Calculated properties

WMo7N8 (tungsten molybdenum nitride) (Cm, #8) | DFT-r2SCAN | a: 10.04 angstrom | unit-cell edge length b: 5.731 angstrom | lattice parameter c: 5.634 angstrom | mass density: 9.909 g/cm³ | average nearest-neighbor distance ⟨d_NN⟩: 2.150 angstrom | β angle of the conventional unit cell: 90.06 deg
Ca-Au-Cd compound CaAu2Cd (Fm-3m, #225), on the lattice of CaPd2Cd | DFT-PBEsol | bulk modulus B_0: 130 GPa
w-aluminum nitride | MACE-MPA-0+D3(BJ) (machine-learned potential) | atomic volume: 10 Å³ per atom; vs expt.: volume = 10.43 Å³/atom (diffraction)
Ca2MnGeO5 (Cm, #8) | PBE+U | max. atomic spin moment m_s: 4.610 μ_B
HfZrGeSiO8 (I-4, #82) | PET-MAD-S 1.6+D3(BJ) (machine-learned potential) | atomic volume: 10 Å³ per atom
alpha-quartz SiO2 (P3221), -2% uniaxial strain along [0001] | HSE06@PBE | calculated minimum direct band gap: 8.008 eV; vs expt.: unstrained SiO2 (P42/mnm): optical gap = 8.75 eV (single crystal, 290 K, optical absorption threshold)
MgCdSeTe (Pmm2, #25) | DFT-HSE06 | calculated energy gap: 2.1 eV
NiTeO3F (P2_1/c, #14) | DFT-r2SCAN | calculated gap between occupied and unoccupied bands at the sampled k-points (may overestimate the band gap, reported as 0 below 0.1 eV): 0.14 eV
InGaAl2O6 (indium gallium aluminum oxide) (Cm, #8), -1.5% biaxial strain in the (010) plane | PBE+D3(BJ) | calculated energy gap: 2.9 eV
PbF2 (Fm-3m), -2.4% biaxial strain in the (001) plane | DFT-PBEsol | atomic volume: 16 Å³ per atom; vs expt.: unstrained PbF2 (Fm-3m): volume = 17.38 Å³/atom (diffraction)
Ca-La compound Ca7La (P-6m2, #187), -1% biaxial strain in the (0001) plane | DFT-r2SCAN | a: 7.764 angstrom | lattice parameter c: 6.418 angstrom | mass density: 2.079 g/cm³ | average nearest-neighbor distance ⟨d_NN⟩: 3.858 angstrom | shortest center-to-vertex distance in the La coordination polyhedron: 3.882 angstrom | distance from lanthanum to the furthest atom in its first coordination sphere: 3.894 angstrom
ilmenite-type LN (R-3, #148) | DFT-PBEsol | atomic volume: 11 Å³ per atom; vs expt.: volume = 11.26 Å³/atom (diffraction)
GaAl2N2P (P2_1, #4), +2% uniaxial strain along [100] | HSE06@PBE | calculated minimum direct band gap: 3.533 eV
TiNbSi4 (titanium niobium silicide) (F222, #22) | DFT-r2SCAN | density of electronic states g(E) within roughly 0.2 eV on either side of the Fermi level: 0.237 states/eV per atom
β-germanium(IV) bromide | HSE06@PBE | calculated energy gap: 4.2 eV
carbon, nanosheet, +1.2% uniaxial strain in its plane, at right angles to a shortest lattice vector | SCAN | VBM depth below vacuum: 4.3 eV
Mg6CdFeO8 (magnesium cadmium iron oxide) (P4/mmm, #123), +0.5% biaxial strain in the (001) plane | PET-OMat-S (machine-learned potential) | total energy per atom referenced to zero strain: 0.391 meV atom⁻¹ | average in-plane normal stress (+ tensile, − compressive): 1.186 GPa
Ta2NbN3 (P-6m2) | DFT-PBE | density of electronic states g(E) within roughly 0.2 eV on either side of the Fermi level: 0.053 states/eV per atom
Pd3Ru2PtSi3 (Amm2), +2% biaxial strain in the (001) plane | DFT-PBEsol | calculated energy gap: 0.0 eV
CoAuCu2Sn4 (P3m1), -3% uniaxial strain along [11-20], other dimensions held | DFT-PBEsol | density of electronic states g(E) within roughly 0.2 eV on either side of the Fermi level: 0.376 states/eV per atom | total energy per atom referenced to zero strain: 8.137 meV atom⁻¹ | stress along the uniaxial loading direction (positive for tension): -5.021 GPa
In2GaAlSe6 (indium gallium aluminum selenide) (R3, #146) | DFT-PBE (remark: doubtful: it includes the strain energy of another functional's geometry) | enthalpy of formation: -0.5 eV atom⁻¹
PtNi5Si3 (platinum nickel silicide) (Amm2, #38) | DFT-r2SCAN (remark: doubtful: it relaxed to a cell whose proportions differ from the given one's by over 8%) | atomic volume: 12 Å³ per atom
TiTa3O8 (titanium tantalum oxide) (P2/m, #10) | PET-OMat-S (machine-learned potential) (remark: without LO-TO splitting) | highest Γ-point phonon frequency: 686 cm^-1
CdZn5S6 (cadmium zinc sulfide) (P3m1, #156), at 1 GPa | DFT-r2SCAN | calculated energy gap: 2.2 eV
Re3Mn3In2C2 (P-4m2) | DFT-PBEsol (remark: not the ground state; without LO-TO splitting) | highest Γ-point phonon frequency: 724 cm^-1
Cu3CoSb2 (P4mm) | PW91 (remark: doubtful) | density of electronic states g(E) within roughly 0.2 eV on either side of the Fermi level: 0.621 states/eV per atom
Sr4MoFe3O12 (strontium molybdenum iron oxide) (P4/mmm, #123) | DFT-PBEsol | density of electronic states g(E) within roughly 0.4 eV on either side of the Fermi level: 0.300 states/eV per atom | degree of spin polarisation around E_F: -33.60 % | max. atomic spin moment m_s: 3.107 μ_B
ScInGa2O6 (scandium indium gallium oxide) (P-3m1, #164) | SevenNet-0 (machine-learned potential) | c44: 86.82 GPa | ν_VRH: 0.316 | longitudinal sound velocity v_l (polycrystalline): 6.825 km/s | shear sound speed (polycrystalline): 3.538 km/s | elastic Debye temperature θ_D: 519.9 K
hafnium monosilicide (Cmmm, #65), on the lattice of TiSi | DFT-PBEsol | density of electronic states g(E) within roughly 0.2 eV on either side of the Fermi level: 0.328 states/eV per atom
GaAlSb2 (gallium aluminum antimonide) (R3m, #160) | RPBE+D3 | atomic volume: 30 Å³ per atom
LaCu2 (P6/mmm) | DFT-PBEsol | density of electronic states g(E) within roughly 0.2 eV on either side of the Fermi level: 0.612 states/eV per atom | mean Fermi velocity ⟨v_F⟩: 5.376 10⁵ m/s
Cs4GaNbBr12 (cesium gallium niobium bromide) (R-3m, #166) | DFT-PBE (remark: doubtful) | electron band mass: 2.39 m₀